Computed values

Crystal & Space group & Case & observed & Functional & Remark & Result \\
\hline
aluminium arsenide (AlAs) & - & - & band gap = 2.15 eV (zincblende, 300 K, indirect) & GW (G0W0@PBE) & - & calculated band-gap energy 2.07 eV \\
AlGaO3 & R3m & under biaxial strain of +1% in the (0001) plane & - & PBE+D3(BJ) & - & harmonic average of the effective mass of holes over crystal directions 0.759 m₀; G_VRH 34.95 GPa; Hill Young's modulus E_H 93.13 GPa; C11 280.7 GPa; C12 163.4 GPa \\
HfTaCN & P3m1 & - & - & GGA-PBEsol & - & basal-plane ρλ 28.43 10⁻¹⁶ Ω m²; (ρλ)_c 11.90 10⁻¹⁶ Ω m² \\
ordered Hf0.5Ti0.5N & P4/mmm & - & - & revPBE & - & calculated band-gap energy 0.00 eV \\
LiSbTe2 & R-3m & - & - & LDA & - & E_form -0.45 eV atom⁻¹ \\
CaSe & Fm-3m & on the lattice of PbSe & unstrained CaSe (NaCl structure, Fm-3m): band gap = 3.85 eV (2 K, indirect, X-Gamma) & GGA-PBEsol & - & calculated band-gap energy 2.13 eV \\
alpha-Ti & P63/mmc & - & shear modulus = 45.6 GPa (α (hcp), 293 K), Young's modulus = 105 GPa (293 K), C11 = 162 GPa (hcp, single crystal), C12 = 92 GPa (hcp), C13 = 69 GPa (hcp alpha, single crystal, ultrasonic), C33 = 189.4 GPa (hcp, single crystal, 73 K) & PET-OMAD-S (machine-learned potential) & - & G_VRH 47.73 GPa; Hill Young's modulus E_H 124.9 GPa; C11 174.6 GPa; C12 79.08 GPa; C13 68.97 GPa; C33 195.8 GPa \\
Al2As3B & I-4m2 & under biaxial strain of -1.5% in the (110) plane & - & PBEsol+D3(BJ) & - & calculated band-gap energy 0.67 eV \\
Be7Hf & P-6m2 & - & - & GGA-PBE & doubtful: it includes the strain energy of another functional's geometry & E_form 0.28 eV atom⁻¹ \\
half-Heusler titanium cobalt antimonide & - & - & - & optB88-vdW & - & average volume per atom 17.2 Å³/atom \\
BaMg2Sb2 & P-3m1 & +0.8% biaxial strain in the (0001) plane & unstrained BaMg2Sb2 (P-3m1): volume = 31.92 Å³/atom (diffraction) & GGA-PBEsol & - & average volume per atom 32.0 Å³/atom \\
aluminium (Al) & I41/amd & - & - & GGA-PBEsol & without LO-TO splitting & highest phonon wavenumber at q = 0 (without LO–TO splitting) 287 1/cm \\